DFT results

r2SCAN+rVV10 run on YOs2SiC (Cmcm) finished: bulk elastic modulus = 228 GPa
r2SCAN meta-GGA run on (130) Sr3Ni4Cu2P6 surface (Immm), spin-unpolarized finished: surface formation energy = 0.7 J/m2
r2SCAN meta-GGA run on Zr3GeN (Cmcm) finished: enthalpy of formation = -1.3 eV per atom
r2SCAN meta-GGA run on LaMg2Pd (Cmcm) finished: net spin moment = 0.0 μB/atom
GGA-PBEsol run on CeCoGe (P4/nmm) finished: mean atomic volume = 18 Å3/atom [experimental value: volume = 19.90 Å³/atom (diffraction)]
r2SCAN meta-GGA run on (112) HfTaPd6 surface (P4/mmm) finished: surface formation energy = 1.9 J/m2
r2SCAN+rVV10 run on CrSn3Ge8Te12 (Cm) finished: enthalpy of formation = -0.1 eV per atom
r2SCANh run on Cu2CdSnSeS3 (Cm) finished: calculated energy band gap = 0.9 eV
HSE06 with independent particles, at 589 nm run on Ba3Sc4O9 (R-3m), wavelength: 589 finished: n at 589 nm (HSE06, for ħω < direct Eg) = 2.00, refractive-index anisotropy Δn at 589 nm from the HSE06 electronic structure (when below the direct energy gap) = 0.056
r2SCAN meta-GGA run on Fe3Co5 (Cmmm) finished: largest site-resolved magnetic moment = 3.05 μB, saturation magnetic polarisation Js = 2.35 T, unsigned degree of spin polarisation at EF = 58 %, E(lowest non-FM order) − E(FM) = 139 meV per magnetic atom
r2SCAN meta-GGA run on Sc5Se5S2 (C2/m) finished: bulk elastic modulus = 80 GPa
r2SCAN meta-GGA run on Sr7Au5 (C2/m), (001) surface finished: surface formation energy = 0.3 J/m2
r2SCAN meta-GGA run on (010) Zn3SeS2 surface (Cc) finished: surface formation energy = 0.5 J/m2
r2SCAN meta-GGA run on Ba2ZnN2 (I4/mmm) finished: formation energy E_f of the most favorable swap defect between two different elements = 3.07 eV
r2SCAN meta-GGA run on (13-1) Sc2Ti2O7 surface (C2/m) finished: surface formation energy = 1.2 J/m2
the study of a defect (r2SCAN, along one configuration coordinate) run on Ge3N4 (P31c), Al on Ge's site finished: FWHM of the defect emission band at room temperature = 0.53 eV, Huang–Rhys parameter S of the defect center = 10.8